Simulation summary

Hf2W3N5 (I4/mmm)
functional: PBEsol
formation energy: -0.8 eV/atom

Mn<sub>3</sub>O<sub>2</sub>F<sub>4</sub> (Pmn2<sub>1</sub>)
functional: RPBE
remark: doubtful: it includes the strain energy of another functional's geometry
formation energy: -2.2 eV/atom

MoSeTe (P3m1), P3m1 order with 7% unlike pairs
functional: PET-OMAD-S (machine-learned potential)
remark: doubtful: it includes the strain energy of another functional's geometry
formation energy: -0.5 eV/atom

Na2AgMnO3 (P42/mnm)
functional: PBE+U
formation energy: -1.4 eV/atom

HfSiO<sub>4</sub> (hafnium(IV) silicate) (P-3m1)
functional: MACE-MPA-0 (machine-learned potential)
formation energy: -3.0 eV/atom
measured: HfSiO4 (hafnon (zircon structure), I41/amd): formation enthalpy = -2050.6 kJ/mol (298 K, drop solution calorimetry)

Zr<sub>3</sub>Si<sub>3</sub>N<sub>8</sub> (P-6)
functional: PBE
remark: doubtful: it includes the strain energy of another functional's geometry
formation energy: -1.1 eV/atom

Na<sub>2</sub>SrSiS<sub>4</sub> (P-42c)
functional: r2SCAN
formation energy: -1.4 eV/atom

IrCoGe2 (P21)
functional: SCAN
remark: doubtful: it includes the strain energy of another functional's geometry
formation energy: -0.2 eV/atom

MoTe<sub>2</sub> (molybdenum(IV) telluride) (Pa-3)
functional: LDA
remark: doubtful: it includes the strain energy of another functional's geometry
formation energy: 0.2 eV/atom
measured: MoTe2 (P21/m): formation enthalpy = -84 kJ/mol (powder, 298.15 K, quoted from O'Hare and Hope)

NaCaIn<sub>3</sub>P<sub>4</sub> (P-43m)
functional: MACE-MPA-0+D3(BJ) (machine-learned potential)
formation energy: -0.3 eV/atom

Nb<sub>5</sub>O<sub>12</sub> (C2)
functional: PBEsol
remark: doubtful: it includes the strain energy of another functional's geometry
formation energy: -2.6 eV/atom

Pb<sub>3</sub>ZrTi<sub>2</sub>O<sub>9</sub> (P4mm)
functional: PBE
formation energy: -2.4 eV/atom

cubic PbZrO3 (Pm-3m)
functional: PBE
formation energy: -2.5 eV/atom

GeSn<sub>5</sub>N<sub>8</sub> (Pm)
functional: MACE-MPA-0 (machine-learned potential)
formation energy: 0.2 eV/atom

Pt<sub>5</sub>TlAs (P4/mmm)
functional: PBE
formation energy: -0.1 eV/atom

RuIrO<sub>4</sub> (Cmmm)
functional: LDA
formation energy: -1.4 eV/atom